DFT results

Li3As11 (lithium arsenide) (No. 8) by r²SCAN shifted to the HSE06 gap => principal refractive index at 589 nm (7° from a) 3.43, refractive index at 589 nm approximately along c* 3.55, refractive index at 589 nm for light polarized along b 3.57
Ca2PdZn4Ge3 (calcium palladium zinc germanide) (No. 115) by r2SCAN => occupation n_4p per Ge atom 4.0, barycentre of the filled part of the Ge 4p band referenced to the Fermi energy -2.92 eV
Ta3VMn4 (P4/mmm) by r2SCAN => plasma frequency 4.06 eV, √⟨v_F²⟩ 4.81 ×10⁵ m/s, product of resistivity and mean free path 15.3 ×10⁻¹⁶ Ω m², smallest principal plasma frequency 2.79 eV, ħω_p (max) 4.57 eV, resistivity–mean free path product along the best axis 12.1 ×10⁻¹⁶ Ω m²
C3H12F3N (No. 62) by r²SCAN+rVV10 => occupation n_2p per F atom 5.6, occupied F 2p band center relative to the valence band maximum -1.28 eV
CsAl3(Se2O5)3(SeO3)2 (P-62c) by r2SCAN => bulk modulus B 40 GPa
C10H9BrN4OS (No. 2) by r²SCAN+rVV10 => VB1–VB2 splitting 0.06 eV
Zr5TiIn3 (P63/mcm) by r2SCAN (remark: metallic, and in good metals electrons carry most of the heat) => B/G 2.01, longitudinal wave speed cL 4.90 km/s, shear wave velocity 2.68 km/s, Debye sound velocity vD 2.99 km/s, Debye temperature 318 K, theoretical minimum κL 0.73 W/(m K)
EuCrTeO6 (P-31c) by HSE06 => calculated smallest direct gap 1.81 eV
Nb4AlSnC2 (P-6m2) by r2SCAN => imaginary dielectric function ε2 (interband only) at 0.5 eV 44, imaginary dielectric function ε2 (interband only) at 0.75 eV 38, imaginary dielectric function ε2 (interband only) at 1 eV 40, imaginary dielectric function ε2 (interband only) at 1.25 eV 27, imaginary dielectric function ε2 (interband only) at 1.5 eV 17, imaginary dielectric function ε2 (interband only) at 2 eV 17
BaCoO3 (Cmcm) by r²SCAN+U => atomic volume 15.1 Å3/atom; vs measured: BaCoO3 (P-6m2): volume = 13.11 Å³/atom (diffraction)
ordered LiBaSb0.5As0.5 (No. 187) by r²SCAN+rVV10 => energy above the ground-state hull 14 meV per atom, atomization energy per atom 3.41 eV atom⁻¹, volumetric mass density 4.59 g/cm3, ΔEf with SOC -1.157 eV atom⁻¹
ScRhSn intermetallic (No. 194) by r2SCAN => mean Bader basin volume V_Bader of Sc 11.2 Å³, mean Bader basin volume V_Bader of Rh 22.7 Å³, mean Bader basin volume V_Bader of Sn 21.5 Å³
CdBa2PoO6 (No. 225) by r²SCAN shifted to the HSE06 gap => linear absorption coefficient (direct transitions, 589 nm) 6.5 per μm, maximum theoretical PV efficiency for a 0.5-micrometer-thick absorber (direct absorption only) 16.4 %
Pd6Bi2P (palladium bismuth phosphide) (No. 225) by r2SCAN => enthalpy of formation -0.32 eV atom⁻¹
C7H6O4 (No. 2) by r²SCAN+rVV10 => occupation n_2p per C atom 2.5, occupied C 2p band center relative to the valence band maximum -5.32 eV, occupation n_1s per H atom 0.5, occupied H 1s band center relative to the valence band maximum -6.87 eV, occupation n_2p per O atom 4.6, occupied O 2p band center relative to the valence band maximum -5.20 eV
Sn2AgSbTe4 (No. 10) by r²SCAN+rVV10 => stiffness coefficient c46 11.1 GPa
Sr3Mg7Zn2 (R-3m) by r2SCAN => plasma frequency 3.94 eV, √⟨v_F²⟩ 5.46 ×10⁵ m/s, product of resistivity and mean free path 19.0 ×10⁻¹⁶ Ω m², smallest principal plasma frequency 3.79 eV, ħω_p (max) 4.22 eV, resistivity–mean free path product along the best axis 17.7 ×10⁻¹⁶ Ω m²
CaMgIr intermetallic (No. 62) by r2SCAN (remark: metallic, and in good metals electrons carry most of the heat) => B/G 2.03, longitudinal wave speed cL 4.22 km/s, shear wave velocity 2.30 km/s, Debye sound velocity vD 2.57 km/s, Debye temperature 278 K, theoretical minimum κL 0.65 W/(m K)
Sc4Pd3Zn2 intermetallic (No. 12) by r2SCAN => mean Bader basin volume V_Bader of Sc 11.6 Å³, mean Bader basin volume V_Bader of Pd 25.1 Å³, mean Bader basin volume V_Bader of Zn 19.5 Å³
MnFe3P4O16 (No. 7) by r²SCAN+U => maximum spin moment within an atomic sphere 3.97 μ_B, mean spin splitting ⟨ΔEs⟩ of the filled bands (topmost 1 eV) 0.009 eV, mean spin-splitting energy over the first 1 eV of the unoccupied bands 0.002 eV, ΔE (lowest non-altermagnetic order minus lowest altermagnetic order) 0.2 meV per magnetic atom
Sr7Re4O19 (strontium rhenium oxide) (No. 12) by r2SCAN => electron effective mass along b 0.90 m0, electron effective mass m* along a direction tilted 5° from the reciprocal axis a* 9.1 m0, me* at 5° from c 16 m0
AgMn7O12 (silver manganese oxide) (No. 204) by r²SCAN+U => dip position in the reflection spectrum 520 nm, R_min at the reflectivity dip 18 %
Cu2ScInO4 (copper scandium indium oxide) (No. 164) by HSE06 => calculated smallest direct gap 3.10 eV, bandgap calculated with spin–orbit coupling (SOC) 2.11 eV
Tl2BeI4 (P21) by r²SCAN+rVV10 => atomic volume 36.5 Å3/atom